When stannite Cu2CdSnSe4 (space group I-42m) is calculated with TASK, the computed widest gap near the Fermi level is 1.003 eV and the computed gap between filled and empty levels is 0.293 eV. Measurements on it find a band gap of 0.89 eV.

When neutral Ca on the Ba site (Ca_Ba) in ordered Ba0.8Ca0.2F2 (space group I4/m) (relative to the pure elements, supercell of 30 atoms) is calculated with HSE06 hybrid DFT, the formation energy is 0.33 eV.

When the (010) surface of Sc3Sb2Te (space group C2/m) (12.3 Å film) is calculated with DFT (PBEsol), the work function is 4.08 eV.

When a (110)-oriented thortveitite-type manganese pyroarsenate surface (10.4 Å thick film) is calculated with DFT (PBEsol) (remark: not the ground state; doubtful: the result may have an error that comes from the set-up or the analysis), the largest spin moment on one atom is 4.293 μB.

We ran HSE06 hybrid DFT on W substituting for Zr (W_Zr) in Zr2GaSb3 (space group P-4m2) (substitution level 1/8) (remark: doubtful: it includes the strain energy of another functional's geometry) and found that its substitution energy is 2.89 eV.

When P substituting for S (site 1 of 2) in Ge4SSe3 (space group Pm) (1 in 4) is calculated with HSE06 hybrid DFT, the computed widest gap near the Fermi level is 1.234 eV and the computed gap between filled and empty levels is 0.000 eV. Experimentally, GeS0.25Se0.75 (alloy, Pnma) has a band gap of 1.27 eV (nanostructure, diffuse reflectance).

We ran r2SCAN meta-GGA on Bi substituting for Pb (Bi_Pb) (site 3 of 5) in Pb5SnS2Te4 (space group Pm) (substitution level 1/10) and found that its substitution energy is 1.29 eV.

When Ba3Mg2As4 (space group C2/m) is calculated with TPSS (remark: doubtful: it includes the strain energy of another functional's geometry), the formation energy is -1.09 eV/atom.

We ran r2SCAN meta-GGA on a neutral W vacancy (V_W) (site 1 of 2) in W2Ru3Co3 (space group P-6m2) (24-atom supercell) and found that its density of states within about 0.4 eV of the Fermi level is 0.927 states/eV per atom, its spin polarisation near the Fermi level is -29.92 %, its net spin moment of the cell is 13.85 μB and its largest spin moment on one atom is 1.677 μB.

When ordered In0.2Ga0.8As0.8Sb0.2 (space group Imm2) is calculated with HSE06 hybrid DFT, the computed band gap is 0.61 eV.

We ran DFT (PBEsol) on a (10-10)-oriented La3NiSn surface (space group P6_3/mmc) (19.2 Å thick film) and found that its density of states within about 0.2 eV of the Fermi level is 1.075 states/eV per atom.

When Pb substituting for Al (Pb_Al) in MgAu4Zn2Al (space group R-3m) (substitution level 1/4) is calculated with r2SCAN+rVV10, the density of states within about 0.4 eV of the Fermi level is 0.250 states/eV per atom.

We ran MS-PBEl on a (100)-oriented Pt3Pd7 surface (space group C2/m) (20.6 Å thick film) and found that its work function is 4.85 eV.

We ran vdW-DF-cx on a (11-20) film of TaTiSi2 (roughly 7 Å in thickness, a {110} face of the cubic parent, outermost silicon substituted with germanium) and found that its computed band gap is 0.00 eV.

When a sheet of GeBi2Se4 (space group R-3m) (1 layer thick) is calculated with DFT-LDA, the computed smallest direct gap is 1.037 eV.

We ran r2SCAN+rVV10 on Al substituting for Sb (Al_Sb) in tetradymite-type Sb2SeTe2 (dopant: Al, 12.5%) and found that its lattice constant a is 4.180 Å, its lattice constant c is 30.23 Å, its mean distance from the doped site to its 6 nearest neighbours is 2.740 Å and its change in volume per atom is -1.567 %.

When a sheet of InSe2 is calculated with MS0, the ionization energy is 5.84 eV.

When a neutral B interstitial in ScNbB3 (space group Cmcm) (50-atom cell) is calculated with r2SCAN meta-GGA, the largest shift of a host atom is 0.309 Å.

When a neutral P vacancy (V_P) (site 3 of 5) in In5AlNP5 (space group Cm) (24-atom supercell) is calculated with r2SCAN meta-GGA, the computed gap between filled and empty levels is 0.000 eV.

We ran HSE06 hybrid DFT on ZrTi2V2N5 (space group I4/mmm) and found that its density of states within about 0.2 eV of the Fermi level is 0.429 states/eV per atom.

When a (110)-oriented Nb4Mo3Cr surface (space group P4/mmm) (11.2 Å thick film) is calculated with SOGGA (remark: doubtful: it includes the strain energy of another functional's geometry), the surface energy is 2.94 J/m2.

We ran r2SCAN+rVV10 on a neutral Pd vacancy (V_Pd) in ordered TiPdNiIn0.5Al0.5 (space group P-4m2) (32-atom supercell) and found that its density of states within about 0.4 eV of the Fermi level is 0.732 states/eV per atom.

We ran r2SCAN meta-GGA on Al substituting for Ge (Al_Ge) (site 9 of 13) in ordered Ge0.8125Si0.1875 (space group R3m) (substitution level 1/39) and found that its computed gap between filled and empty levels is 0.000 eV.

We ran N12 on Zr substituting for Nb in 2H-NbSe2 (space group P63/mmc) (1 in 8) (remark: doubtful: the cells may differ in a second way, such as a distortion that only some of them made, so their differences needn't come from the stated change) and found that its density of states within about 0.4 eV of the Fermi level is 0.676 states/eV per atom.

When a sheet of AlSCl (space group P3m1) (1 layer) is calculated with DFT-LDA (remark: doubtful), the electron affinity is 4.50 eV.

We ran r2SCAN meta-GGA on ordered HfGe0.5Si0.5O4 (space group C2) and found that its lattice constant a is 6.760 Å, its lattice constant b is 10.45 Å and its lattice constant c is 4.780 Å.

We ran DFT (PBEsol) on a (110) film of WNi2 (roughly 11 Å in thickness, a {111} face of the cubic parent, outermost nickel substituted with cobalt) and found that its mean distance to the nearest neighbour is 2.470 Å, its height between the outermost atoms is 8.424 Å and its distance from a replaced site to the nearest atom of the rest of the film is 2.437 Å.

We ran DFT (PBEsol) on a (11-20)-oriented PbVAsO6 surface (space group P312) (10.0 Å thick film) and found that its surface energy is 0.42 J/m2.

We ran AM05 on TeSe (space group P2_12_12_1) (remark: doubtful) and found that its density of states within about 0.4 eV of the Fermi level is 0.401 states/eV per atom.

When a (110)-oriented CoNiZnGe surface (space group F-43m) (6.0 Å thick film) is calculated with HSE12s (remark: doubtful), the net magnetic moment is 0.41 μB/atom.

We ran DFT (PBEsol) on a (11-20)-oriented SrAs surface (space group P-6m2) (9.6 Å thick film) and found that its surface energy is 0.83 J/m2.

We ran DFT (PBEsol) on Cu4Te2S (space group P2_1/m) and found that its density of states within about 0.4 eV of the Fermi level is 0.449 states/eV per atom.